DFT results

r2SCAN+rVV10 run on LaYBr2 (P-3m1) finished: atomic volume = 26.3 Å3/atom
r2SCAN meta-GGA run on TiH3 (Fm-3m) finished: atomic volume = 5.6 Å3/atom
r2SCAN meta-GGA run on LiMgVO4 (I212121) finished: atomic volume = 11.9 Å3/atom [experiment: LiMgVO4 (Cmcm): volume = 10.80 Å³/atom (293 K, diffraction)]
r2SCAN meta-GGA run on NiSiP2 (I-42d) finished: atomic volume = 16.8 Å3/atom
DFT (PBE) run on ZrTcZn (Cmcm) finished: atomic volume = 17.3 Å3/atom
r2SCAN meta-GGA run on LiMg2Tl (Fm-3m) finished: atomic volume = 20.6 Å3/atom [experiment: volume = 19.97 Å³/atom (diffraction)]
r2SCAN+rVV10 run on InPb (P4/nmm) finished: atomic volume = 28.2 Å3/atom
r2SCAN+rVV10 run on LiCaP (P63/mmc) finished: atomic volume = 19.1 Å3/atom
r2SCAN meta-GGA run on RbHTeO3 (P1) finished: atomic volume = 18.3 Å3/atom
r2SCAN meta-GGA run on YHfSi (P4/nmm) finished: atomic volume = 22.4 Å3/atom
r2SCAN meta-GGA run on Na2HgPb (Cmcm) finished: atomic volume = 28.8 Å3/atom
r2SCAN meta-GGA run on Zr3Hg (Pm-3m) finished: atomic volume = 21.7 Å3/atom [experiment: Zr3Hg (Pm-3n): volume = 21.48 Å³/atom (diffraction)]
r2SCAN+rVV10 run on LiCuO2 (P41212) finished: atomic volume = 8.7 Å3/atom
r2SCAN+D4 run on NbOCl2 (C2) finished: atomic volume = 20.6 Å3/atom
r2SCAN meta-GGA run on SrTeO3 (P1), no spin finished: atomic volume = 17.4 Å3/atom [experiment: SrTeO3 (C2): volume = 17.89 Å³/atom (295 K, diffraction)]
r2SCAN meta-GGA run on Na2CaSiO4 (P213) finished: atomic volume = 12.8 Å3/atom [experiment: volume = 13.08 Å³/atom (diffraction)]
r2SCAN+D4 run on La2GeBr2 (P-3m1) finished: atomic volume = 33.9 Å3/atom
r2SCAN+rVV10 run on NaBa2O (R-3m) finished: atomic volume = 34.5 Å3/atom
r2SCAN meta-GGA run on KNaB2O4 (R3) finished: atomic volume = 12.5 Å3/atom
r2SCAN+D4 run on GaOF (P41212) finished: atomic volume = 10.9 Å3/atom
vdW-DF3-opt2 run on BaF (P4/nmm) finished: atomic volume = 33.4 Å3/atom
r2SCAN+rVV10 run on Re4Al11 (P-1) finished: atomic volume = 15.0 Å3/atom
r2SCAN meta-GGA run on Th2In (I4/mcm) finished: atomic volume = 30.8 Å3/atom
r2SCAN meta-GGA run on Be(N3)Cl (P2/c) finished: atomic volume = 15.3 Å3/atom